{"compound": "tetragonal IrSn2", "space_group": "I4/mcm, tetragonal", "method": "r²SCAN", "current spin polarization (I_maj − I_min)/(I_maj + I_min) [%]": 0.0}
{"compound": "orthorhombic TiBe2B4", "space_group": "Immm, orthorhombic", "method": "r²SCAN", "total magnetic moment per atom [μB per atom]": 0.00}
{"compound": "tetragonal CdGeN2 (cadmium germanium nitride)", "space_group": "I-42d, tetragonal", "method": "r2SCAN, of the electrons alone, at long wavelengths", "refraction index": 2.508, "optical anisotropy Δn": 0.022}
{"compound": "rhombohedral K4BeAs2", "space_group": "R-3m, rhombohedral", "method": "r²SCAN", "calculated bandgap [eV]": 1.32}
{"compound": "tetragonal LiIrSn4", "space_group": "I4/mcm, tetragonal", "method": "r2SCAN, for the best-conducting or the mean polarisation", "lowest plasmon energy for the electric field along the most conductive direction or averaged over directions [eV]": 14.88}
{"compound": "CsCr2NS2", "space_group": "Pmm2", "method": "r2SCAN+rVV10", "electron effective mass [m_0]": 1.30}
{"compound": "B2 zirconium nitride", "method": "r²SCAN", "atomic volume [Å3/atom]": 11.3, "observed": "ZrN (Fm-3m): volume = 11.99 Å³/atom (diffraction)"}
{"compound": "rhombohedral ScRuSb", "space_group": "R-3m, rhombohedral", "method": "r²SCAN", "mass per unit volume [g/cm³]": 7.19, "ΔE vs. competing phases [meV atom⁻¹]": 183, "DOS at the Fermi level [per eV per atom]": 1.05}
{"compound": "cubic LiCu2Al", "space_group": "Fm-3m, cubic", "method": "r²SCAN", "current spin polarization (I_maj − I_min)/(I_maj + I_min) [%]": 0.0, "smallest unscreened plasma frequency for any polarisation direction [eV]": 8.75, "maximum plasma frequency over all directions [eV]": 8.75, "electron mean free path–resistivity product λρ_0 [10⁻¹⁶ Ω m²]": 7.6, "ρ × λ (best axis) [10⁻¹⁶ Ω m²]": 7.6, "resistivity × electron MFP, worst axis [10⁻¹⁶ Ω m²]": 7.6}
{"compound": "Cs2YAcS4", "space_group": "R-3m", "method": "r²SCAN", "atomic volume [Å3/atom]": 32.2}
{"compound": "triclinic Rb2PbO2", "space_group": "P-1, triclinic", "method": "r2SCAN+rVV10, averaged at 300 K", "average hole effective mass [m_0]": 3.10}
{"compound": "Na3Sc(BO3)2", "space_group": "P21/c", "method": "r²SCAN", "ion-clamped dielectric constant": 2.80, "lowest optical phonon frequency at Γ [cm⁻¹]": 29, "highest zone-centre phonon wavenumber with the longitudinal-optical (LO) correction [cm⁻¹]": 1395, "mean polar phonon frequency [cm⁻¹]": 130}
{"compound": "monoclinic SrAg2Sb2", "space_group": "C2/m, monoclinic", "method": "GGA-PBEsol", "formation energy from the elements [eV atom⁻¹]": -0.45}
{"compound": "rhombohedral Li2ScZrN3", "space_group": "R3m, rhombohedral", "method": "r²SCAN", "mass per unit volume [g/cm³]": 4.33, "ΔE vs. competing phases [meV atom⁻¹]": 24, "E_coh per atom [eV atom⁻¹]": 5.43}
{"compound": "triclinic CsK2As7P4", "space_group": "P-1, triclinic", "method": "r2SCAN+rVV10", "atomic volume [Å3/atom]": 29.8}
{"compound": "CsLiHfZrS5", "space_group": "Cm", "method": "r2SCAN+rVV10", "calculated bandgap [eV]": 1.97}
{"compound": "SrAl2Te4", "space_group": "I422", "method": "r2SCAN+rVV10", "formation energy from the elements [eV atom⁻¹]": -0.99}
{"compound": "rhombohedral RaSeCl6", "space_group": "R-3m, rhombohedral", "method": "r2SCAN+rVV10", "total magnetic moment per atom [μB per atom]": 0.00}
{"compound": "tetragonal KMgHg2P", "space_group": "P4/nmm, tetragonal", "method": "r2SCAN+rVV10", "solar-weighted absorptance of a planar surface [%]": 54, "−ε1/ε2 at 633 nm": 0.00, "reflectance (633 nm) [%]": 47, "visible light transmittance of a film 10 nm thick [%]": 39, "polarization contrast in reflectance at 633 nm [points]": 6}
{"compound": "hexagonal Sr3(BO3)P", "space_group": "P6_3/mmc, hexagonal", "method": "r²SCAN", "electron effective mass [m_0]": 0.38}
{"compound": "cubic Mg2OsH6", "space_group": "Fm-3m, cubic", "system": "element: H", "method": "PBEsol, harmonic", "minimum PBEsol ω_opt at Γ (< 0 if imaginary) [cm⁻¹]": 179, "PBEsol wavenumber of the highest mode at q = 0 with no LO-TO correction [cm⁻¹]": 2085, "lowest phonon frequency at cell-doubling q-points (PBEsol, negative if imaginary) [cm⁻¹]": 87, "largest imaginary phonon frequency from PBEsol (shown as negative, 0 if none) [cm⁻¹]": 0, "highest phonon frequency calculated with PBEsol [cm⁻¹]": 2088, "average phonon frequency (PBEsol) [cm⁻¹]": 793}
{"compound": "cubic PtCdSn", "space_group": "F-43m, cubic", "method": "r2SCAN+rVV10", "atomic volume [Å3/atom]": 21.4}
{"compound": "orthorhombic MgIn2SnP4", "space_group": "Pmn2_1, orthorhombic", "method": "HSE", "calculated bandgap [eV]": 1.87}
{"compound": "hexagonal CaLaSi4", "space_group": "P6/mmm, hexagonal", "method": "r²SCAN", "atomic volume [Å3/atom]": 20.9}